DFT results

Experiment gives CuBr (F-43m) a volume of 23.09 Å³/atom (diffraction). r²SCAN+rVV10 predicts that CuBr-IV [P4/nmm, No. 129] has a volume of 21.3 Å3/atom. r²SCAN+U gives monoclinic Cs2CdCoO4 [P21/m, No. 11] a volume of 19.1 Å3/atom. In experiments on Cu0.5Fe2.5O4 (alloy, Fd-3m), the saturation moment per atom is 0.7 μB (saturation magnetization at 10 K). r2SCAN meta-GGA gives CuFe5O8 [R-3m] a net magnetic moment μ of 0.36 μB per atom. r²SCAN+rVV10 gives monoclinic Cs2La3YCl14 [P21/m, No. 11] a net magnetic moment μ of 0.00 μB per atom. r2SCAN meta-GGA predicts that cubic La3MgO [Pm-3m, No. 221] has a density ρ of 5.65 g/cm^3, an energy relative to the most stable decomposition products of -33 meV per atom, a cohesive energy (E_coh) of 4.58 eV atom⁻¹ and a total density of states (TDOS) at EF of 0.71 per eV per atom. r2SCAN meta-GGA gives monoclinic TlMn2FeSe4 [P2, No. 3] a volume of 29.0 Å3/atom. r²SCAN+U predicts that orthorhombic RbFe2F7 [Pmc21, No. 26] has a formation energy from the elements of -2.75 eV atom⁻¹. r2SCAN meta-GGA predicts that orthorhombic BaSrHf2O6 [Pmc21, No. 26] has a formation energy from the elements of -3.64 eV atom⁻¹. r2SCAN meta-GGA gives tetragonal Cs4Pb9 [I4mm, No. 107] a formation energy from the elements of -0.32 eV atom⁻¹. HSE06 hybrid DFT gives hexagonal Sc2CF2 [P63mc, No. 186] a calculated minimum direct band gap of 2.36 eV. DD-r²SCANH with spin-orbit coupling predicts that rhombohedral NbSBr [R3m, No. 160] has a calculated band gap Eg of 1.07 eV. r2SCAN meta-GGA gives tetragonal Lu2AsO2 [I4/mmm, No. 139] (no spin) a bulk modulus of 88 GPa. r2SCAN meta-GGA predicts that tetragonal Sm2ZnSb4 [P-4m2, No. 115] (remark: 4f moments left out) has a net magnetic moment μ of 0.00 μB per atom. r²SCAN+rVV10 predicts that cubic NaTh7 [Fm-3m, No. 225] has a formation energy from the elements of 0.19 eV atom⁻¹. DFT (PBE) gives monoclinic CuCl2 [C2/m, No. 12] a net magnetic moment μ of 0.00 μB per atom. HSE06 hybrid DFT predicts that tetragonal Ba2ScHO3 [I4mm, No. 107] has a calculated minimum direct band gap of 5.11 eV. DFT (PBE) predicts that cubic Zr3Sb [Pm-3n, No. 223] has a density ρ of 7.40 g/cm^3, an energy relative to the most stable decomposition products of 79 meV per atom, a cohesive energy (E_coh) of 5.74 eV atom⁻¹ and a total density of states (TDOS) at EF of 1.43 per eV per atom. r2SCAN meta-GGA gives rhombohedral LuMn5Sb6 [R-3, No. 148] a volume of 23.3 Å3/atom. r2SCAN meta-GGA gives cubic LiMgPtAs [F-43m, No. 216] a formation energy from the elements of -0.63 eV atom⁻¹. r2SCAN meta-GGA predicts that monoclinic KCr(SeO4)2 [C2/m, No. 12] has a net magnetic moment μ of 0.00 μB per atom. r²SCAN+U predicts that CrSb3O6 [R3m] has a density ρ of 4.56 g/cm^3 and an energy relative to the most stable decomposition products of 164 meV per atom. r2SCAN meta-GGA predicts that triclinic K3BiO4 [P-1, No. 2] has a net magnetic moment μ of 0.00 μB per atom. DD-r²SCANH with spin-orbit coupling predicts that orthorhombic RbAsO2 [Pbcm, No. 57] has a calculated band gap Eg of 6.66 eV. r2SCAN meta-GGA gives orthorhombic BeB2C2 [Pmmn, No. 59] a net magnetic moment μ of 0.00 μB per atom.